Simulation summary

formula & space group & case & experiment & method & remark & result \\
\hline
CrCo2Ge & P4/mmm & - & - & GGA-PBEsol & - & volume 11.5 Å^3/atom \\
Ga1 Ni1 Zr4 & P4/mcc, #124 & at a pressure of 6 GPa & - & r²SCAN & - & density of states within about 0.4 eV of the Fermi energy 1.094 states/eV per atom \\
Cr1 Ge1 Mn2 S6 & R3, #146 & - & - & MACE-MPA-0 (machine-learned potential) & without LO-TO splitting & highest-frequency Γ mode without LO–TO splitting 280 cm^-1 \\
As1 Mg2 P3 Sn2 & C2, #5 & - & - & PET-MAD-S 1.6 (machine-learned potential) & - & compression modulus 57 GPa \\
Hf7 O16 Pb2 & R3̄, #148 & under +3.6% shear between [11̄00] and [0001] & - & HSE & - & calculated energy gap 4.48 eV \\
Ba6 Ni5 O15 & R32, #155 & at a pressure of 9 GPa & - & GGA-PBEsol & - & magnetic moment per atom 0.08 Bohr magnetons per atom \\
Ge6 Hf1 Ni6 & P6/mmm, #191 & - & - & HSE & - & volume 13.2 Å^3/atom \\
SnTi2Te3Se3 & P3m1 & - & - & rev-vdW-DF2 & - & calculated density 5.898 g/cm3; average nearest-neighbor distance 2.694 Å; lattice parameter along the a axis 3.751 Å; c-axis lattice parameter 19.27 Å; mean distance d_avg of the 6 nearest atoms from the Ti site 2.688 Å \\
C3 Ga1 Ti4 & P6₃/mmc, #194 & +1% isotropic strain within the (0001) plane & - & PET-OMAD-S (machine-learned potential) & - & strain energy per atom 2.828 meV per atom; half-trace of the in-plane stress tensor (compression negative) 3.839 GPa \\
C₇H₈N₄Se & P2₁, #4 & - & - & HSE06+D3(BJ) & - & volume 10.5 Å^3/atom \\
Rb3TcO4 & I-42m & +2% uniaxial strain along [100], other dimensions held & - & HLE17 & - & CBM effective mass 2.85 m_0 \\
Bi2 Ga1 Sn1 & Fm3̄m, #225 & - & - & GGA-PBEsol & - & volume 26.4 Å^3/atom \\
Co1 Hf6 Se2 & P6̄2m, #189 & uniaxial strain ∥ [11̄00]: +2.4% & - & r²SCAN & - & volume 18.8 Å^3/atom \\
C₆H₆S₆ & P2₁/c, #14 & - & volume 14.51 Å³/atom (293 K, diffraction) & r²SCAN+D3(BJ) & - & volume 13.3 Å^3/atom \\
trimanganese silicide & P6₃/mmc, #194 & all spins aligned parallel & Mn3Si (Fm-3m): band gap 0 eV (a metal, no gap) & HSE & - & calculated energy gap 0.00 eV \\
As1 Ba1 Pd1 & P6̄m2, #187 & - & - & r²SCAN & doubtful: the average over energy may be far from the value at the Fermi level itself, and can even change the other way & density of states within about 0.2 eV of the Fermi energy 0.575 states/eV per atom \\
As1 Ni1 V1 & Pnma, #62 & +3% [100] uniaxial strain, lateral dimensions fixed & - & PBEsol+DMFT & - & maximum long-time d-shell magnetic moment in the paramagnetic phase 0.342 μ_B; maximum instantaneous local moment of a d shell 1.958 μ_B; quasiparticle mass renormalization 1.389 \\
Rh2SiAs & Pmc21 & - & - & MACE-MPA-0 (machine-learned potential) & - & E_f -0.64 eV per atom \\
carbon ditelluride & P4₂/mnm, #136 & - & - & GGA-PBEsol & - & calculated energy gap 0.66 eV \\
C₁₀H₆B₂F₄N₄ & C2/m, #12 & at a pressure of 4 GPa & - & evGW0@r²SCAN & - & calculated energy gap 6.48 eV \\
Al3 Co4 Ga1 Hg4 Rh4 & P4̄3m, #215 & - & - & GGA-PBEsol & - & volume 14.2 Å^3/atom \\
Hg3 Se2 Sn1 Te2 & P4/mmm, #123 & - & - & mBEEF & doubtful: it includes the strain energy of another functional's geometry & E_f -0.07 eV per atom \\
Co1 La1 & P6₃/mmc, #194 & +0.5% isotropic strain within the (0001) plane & - & GGA-PBEsol & - & orbital magnetic moment of the most magnetic element 0.028 μ_B; strain energy per atom 0.311 meV per atom; half-trace of the in-plane stress tensor (compression negative) 0.639 GPa \\
Co5 Cu1 Pt1 & I4mm, #107 & under +1.5% shear between [110] and [001] & - & HSE12 & doubtful: the cells may be in different spin or electronic states, so their differences needn't come from the stated change & magnetic moment per atom 1.45 Bohr magnetons per atom \\